With TASK, we obtain for Heusler MnCo$_2$Ge (-1.6% biaxial strain parallel to (001)) a density of states within about 0.2 eV of the Fermi level of 0.407 states/eV per atom, a mean Fermi velocity of 4.845 10⁵ m/s, a spin polarisation near the Fermi level of 15.85 % and a largest spin moment on one atom of 3.493 μB. In experiments on unstrained MnCo2Ge (Fm-3m), the ordered moment is 3.25 μB (for Mn, XMCD).
Calculations on V$_2$InO$_6$ (C2/m, #12) (+2.25% biaxial strain in (001), no Poisson relaxation) with r2SCAN yield a density of states within about 0.2 eV of the Fermi level of 0.269 states/eV per atom, a spin polarisation near the Fermi level of 100 %, a largest spin moment on one atom of 0.554 μB, an energy relative to the unstrained cell of 13.38 meV/atom and a mean in-plane stress, positive in tension of 8.262 GPa.
With WC, we obtain for cubic TlBr (Pm-3m, #221) a calculated smallest direct gap of 1.832 eV. Experimentally, it has a smallest direct gap of 3.05 eV (optical).
With PET-MAD-S 1.6 (machine-learned potential), we obtain for Ti$_4$GaSn (P-6m2, #187) an elastic constant C44 of 52.01 GPa, a Poisson's ratio (Hill average) of 0.282, a longitudinal speed of sound in a polycrystal of 5.631 km/s, a transverse speed of sound in a polycrystal of 3.105 km/s and an elastic Debye temperature of 399.4 K.
With PBEsol, we obtain for PdFeOTe (Pmmn, #59) (parallel magnetic moments) a density of states within about 0.4 eV of the Fermi level of 0.744 states/eV per atom, a spin polarisation near the Fermi level of -34.37 % and a largest spin moment on one atom of 2.835 μB.
Calculations on MgCuAlTe$_3$ (Cm, #8) with PET-OMat-S+D3(BJ) (machine-learned potential) (remark: without LO-TO splitting) yield a highest zone-center phonon of 332 cm-1.
Calculations on MgCd$_2$Te$_3$ (Cc, #9) (+1% [010] uniaxial strain, lateral dimensions fixed) with HSE06 yield an electron effective mass of 0.13 m_e.
Calculations on Ni$_4$V$_2$Ge$_5$ (Ibam, #72) (+2% [100] uniaxial strain) with PET-MAD-S 1.6 (machine-learned potential) yield a volume of 13.8 Å³/atom.
With LDA, we obtain for Zn$_5$OTe$_4$ (I-4, #82) a formation energy of -0.57 eV/atom.
With PBEsol, we obtain for PtGe$_2$ (Pnnm, #58) a bulk modulus of 133 GPa.
With r2SCAN+D4, we obtain for C$_4$Cl$_2$F$_6$Te (C2/c, #15) (remark: doubtful) a hole mass (harmonic mean over directions) of 3.324 m_e.
With PBEsol, we obtain for ordered ZnSe$_{0.2}$Te$_{0.8}$ (I-4, #82) a volume of 26.8 Å³/atom.
Calculations on Bi$_2$S$_3$ (Pccn, #56) (+2.4% biaxial strain in (001), no Poisson relaxation) with PBEsol yield an energy relative to the unstrained cell of 6.103 meV/atom and a mean in-plane stress, positive in tension of 1.405 GPa.
With r2SCAN+D3(BJ), we obtain for C$_4$F$_6$ (R-3m, #166) (remark: doubtful) an electron effective mass of 8.44 m_e.
Calculations on Ti$_5$V$_2$ (I4/mmm, #139) with PET-OMat-S (machine-learned potential) yield a lowest optical phonon at the zone centre (negative if imaginary) of 58.19 cm⁻¹.
With PBEsol, we obtain for ScHfNO$_2$ (I2$_1$2$_1$2$_1$, #24) (-1% biaxial strain parallel to (001)) an electron effective mass of 0.56 m_e.